## wurtzite LiBr (space group P63mc)
PBE+D3(BJ) results
Voigt–Reuss–Hill shear modulus: 5.54 GPa
Hill Young's modulus EH: 15.32 GPa
energy relative to the rock-salt phase: 72.87 meV/atom
ν_VRH: 0.382
longitudinal wave speed cL in a polycrystal: 3.146 km/s
experiment: LiBr (Fm-3m): Poisson's ratio 0.256 (298 K, isotropic value quoted from compiled elastic data), longitudinal speed of sound 3.62 km/s (298 K); LiBr (NaCl structure, Fm-3m): Young's modulus 37.67 GPa (polycrystal, 298 K, Voigt-Reuss-Hill average of single-crystal constants, from single-crystal elastic constants); LiBr (rock salt, Fm-3m): shear modulus 15.06 GPa (295 K, Hill average of single-crystal elastic constants, ultrasonic pulse)

## Mn4N (space group Pm-3m)
r2SCAN results
remark: doubtful
Voigt–Reuss–Hill shear modulus: 53.43 GPa
Hill Young's modulus EH: 139.3 GPa
single-crystal elastic constant C11: 169.9 GPa
single-crystal elastic constant C12: 92.27 GPa
single-crystal elastic constant C44: 66.20 GPa
ν_VRH: 0.303

## Fe7CoPdNi5 (space group P4mm)
MACE-MPA-0 (machine-learned potential) results
Voigt–Reuss–Hill shear modulus: 72.27 GPa
Hill Young's modulus EH: 189.2 GPa
single-crystal elastic constant C11: 282.1 GPa
single-crystal elastic constant C12: 68.07 GPa
single-crystal elastic constant C13: 135.4 GPa
single-crystal elastic constant C33: 245.4 GPa

## Li2NbOsO6 (space group R3)
SevenNet-0 (machine-learned potential) results
Voigt–Reuss–Hill shear modulus: 64.72 GPa
Hill Young's modulus EH: 163.5 GPa
single-crystal elastic constant C11: 187.3 GPa
single-crystal elastic constant C12: 55.34 GPa
single-crystal elastic constant C13: 88.69 GPa
single-crystal elastic constant C33: 202.3 GPa

## ordered Sn0.875Ge0.125 (space group P-43m)
PET-OMat-S (machine-learned potential) results
Voigt–Reuss–Hill shear modulus: 20.75 GPa
Hill Young's modulus EH: 52.10 GPa
single-crystal elastic constant C11: 53.89 GPa
single-crystal elastic constant C12: 26.37 GPa
single-crystal elastic constant C44: 27.32 GPa
ν_VRH: 0.256

## MgGeN2 (space group R3m)
PBE results
Voigt–Reuss–Hill shear modulus: 68.72 GPa
Hill Young's modulus EH: 175.0 GPa
single-crystal elastic constant C11: 243.7 GPa
single-crystal elastic constant C12: 86.39 GPa
single-crystal elastic constant C13: 52.74 GPa
single-crystal elastic constant C33: 288.6 GPa

## inverse perovskite Yb3SnO
MACE-MPA-0 (machine-learned potential) results
Voigt–Reuss–Hill shear modulus: 54.68 GPa
Hill Young's modulus EH: 129.6 GPa
single-crystal elastic constant C11: 130.8 GPa
single-crystal elastic constant C12: 37.40 GPa
single-crystal elastic constant C44: 60.77 GPa
ν_VRH: 0.185

## TiVGe2Si2 (space group F222)
PET-MAD-S 1.6 (machine-learned potential) results
Voigt–Reuss–Hill shear modulus: 109.8 GPa
Hill Young's modulus EH: 260.2 GPa

## MnFe2Co2Ni7 (space group Amm2)
SevenNet-0 (machine-learned potential) results
Voigt–Reuss–Hill shear modulus: 57.53 GPa
Hill Young's modulus EH: 153.0 GPa

## GaBP2 (space group P3m1)
r2SCAN results
Voigt–Reuss–Hill shear modulus: 84.75 GPa
Hill Young's modulus EH: 203.4 GPa
single-crystal elastic constant C11: 223.2 GPa
single-crystal elastic constant C12: 51.94 GPa
single-crystal elastic constant C13: 39.21 GPa

## Ti3V3Al2C4 (space group P-3m1)
SevenNet-l3i5 (machine-learned potential) results
Voigt–Reuss–Hill shear modulus: 72.46 GPa
Hill Young's modulus EH: 187.2 GPa
single-crystal elastic constant C11: 301.9 GPa
single-crystal elastic constant C12: 125.8 GPa
single-crystal elastic constant C13: 90.43 GPa
single-crystal elastic constant C33: 184.1 GPa

## NbZr2Te6 (space group C2/m)
PET-OMat-S (machine-learned potential) results
Voigt–Reuss–Hill shear modulus: 10.76 GPa
Hill Young's modulus EH: 25.63 GPa
ν_VRH: 0.191
longitudinal wave speed cL in a polycrystal: 2.126 km/s
polycrystalline transverse sound velocity: 1.314 km/s
θD^el: 137.6 K

## TiSiO4 (space group F-43m)
MACE-MPA-0 (machine-learned potential) results
Voigt–Reuss–Hill shear modulus: 26.74 GPa
Hill Young's modulus EH: 73.94 GPa
single-crystal elastic constant C11: 127.2 GPa
single-crystal elastic constant C12: 94.15 GPa
single-crystal elastic constant C44: 36.92 GPa
ν_VRH: 0.383

## InGa3P2Sb2 (space group R3m)
SevenNet-0 (machine-learned potential) results
Voigt–Reuss–Hill shear modulus: 18.97 GPa
Hill Young's modulus EH: 50.12 GPa
single-crystal elastic constant C11: 75.57 GPa
single-crystal elastic constant C12: 35.40 GPa
single-crystal elastic constant C13: 30.45 GPa
single-crystal elastic constant C33: 77.30 GPa

## ordered HfS0.5Se1.5 (space group P3m1)
MACE-MPA-0+D3(BJ) (machine-learned potential) results
Voigt–Reuss–Hill shear modulus: 24.80 GPa
Hill Young's modulus EH: 59.79 GPa
single-crystal elastic constant C11: 122.8 GPa
single-crystal elastic constant C12: 18.15 GPa
single-crystal elastic constant C13: 6.83 GPa
single-crystal elastic constant C33: 40.48 GPa

## NbRu2Mo (space group P4mm)
PET-OMat-S (machine-learned potential) results
Voigt–Reuss–Hill shear modulus: 55.60 GPa
Hill Young's modulus EH: 153.6 GPa
single-crystal elastic constant C11: 263.2 GPa
single-crystal elastic constant C12: 221.7 GPa
single-crystal elastic constant C13: 178.0 GPa
single-crystal elastic constant C33: 268.2 GPa